{"formula": "LaZrS3", "sg": "Cmcm, No. 63", "xc": "r²SCAN", "volume [Å³/atom]": 22.3}
{"formula": "YAuGe", "sg": "P63mc", "xc": "r²SCAN", "volume [Å³/atom]": 20.9, "lab value": "volume 20.52 Å³/atom (diffraction)"}
{"formula": "C14H22N2NiO4S4", "sg": "P-1, No. 2", "xc": "r²SCAN+rVV10", "volume [Å³/atom]": 9.8, "lab value": "volume 10.13 Å³/atom (100 K, diffraction)"}
{"formula": "LiV2(PO4)3", "sg": "P21/c, No. 14", "xc": "r²SCAN+U", "volume [Å³/atom]": 11.6, "lab value": "volume 11.44 Å³/atom (diffraction)"}
{"formula": "Ca4LaPd5", "sg": "P4/mmm", "xc": "r²SCAN", "volume [Å³/atom]": 22.2}
{"formula": "Y2Ir3Ge5", "sg": "Ibam", "xc": "r²SCAN", "volume [Å³/atom]": 17.9}
{"formula": "Au14InSb", "sg": "Amm2, No. 38", "xc": "r²SCAN", "volume [Å³/atom]": 18.4}
{"formula": "HfPdGa", "sg": "P63/mmc, No. 194", "xc": "r²SCAN", "volume [Å³/atom]": 16.8, "lab value": "HfPdGa (P-62c): volume 16.99 Å³/atom (293 K, diffraction)"}
{"formula": "YHfF7", "sg": "P21, No. 4", "xc": "r²SCAN", "volume [Å³/atom]": 15.3}
{"formula": "C4H6O6", "sg": "P-1, No. 2", "xc": "r²SCAN+rVV10", "volume [Å³/atom]": 8.0, "lab value": "volume 8.67 Å³/atom (293 K, diffraction)"}
{"formula": "CaAg2AlS4", "sg": "I-42m, No. 121", "xc": "r²SCAN", "volume [Å³/atom]": 20.8}
{"formula": "YMnInSe3", "sg": "Cmcm", "xc": "r²SCAN+rVV10", "volume [Å³/atom]": 26.5}
{"formula": "MgCu7", "sg": "Fm-3m, No. 225", "xc": "r²SCAN", "volume [Å³/atom]": 12.1}
{"formula": "TiRuGe", "sg": "Ima2, No. 46", "xc": "r²SCAN", "volume [Å³/atom]": 14.8}
{"formula": "ScAgBi2", "sg": "P4/nmm, No. 129", "xc": "r²SCAN+rVV10", "volume [Å³/atom]": 24.3}
{"formula": "Au3InTiTe4", "sg": "P-43m, No. 215", "xc": "r²SCAN+rVV10", "volume [Å³/atom]": 30.9}
{"formula": "Hf2Ir3Al", "sg": "P63/mmc, No. 194", "xc": "r²SCAN", "volume [Å³/atom]": 16.3}
{"formula": "Rh3IrCu", "sg": "P-1", "xc": "r²SCAN", "volume [Å³/atom]": 13.5}
{"formula": "Sc6Ga2Al", "sg": "Immm, No. 71", "xc": "r²SCAN", "volume [Å³/atom]": 21.6}
{"formula": "Zr2Co4Ga3", "sg": "Cmce, No. 64", "xc": "r²SCAN", "volume [Å³/atom]": 14.2}
{"formula": "Nb2Si", "sg": "Pnma, No. 62", "xc": "r²SCAN", "volume [Å³/atom]": 16.5}
{"formula": "SrCuThSe4", "sg": "P21/m, No. 11", "xc": "r²SCAN+rVV10", "volume [Å³/atom]": 24.7}
{"formula": "Eu2YbAsCl3", "sg": "P4/mmm, No. 123", "xc": "r²SCAN+rVV10", "volume [Å³/atom]": 28.2}
{"formula": "Sr2AgAu3", "sg": "Cm, No. 8", "xc": "r²SCAN", "volume [Å³/atom]": 24.8}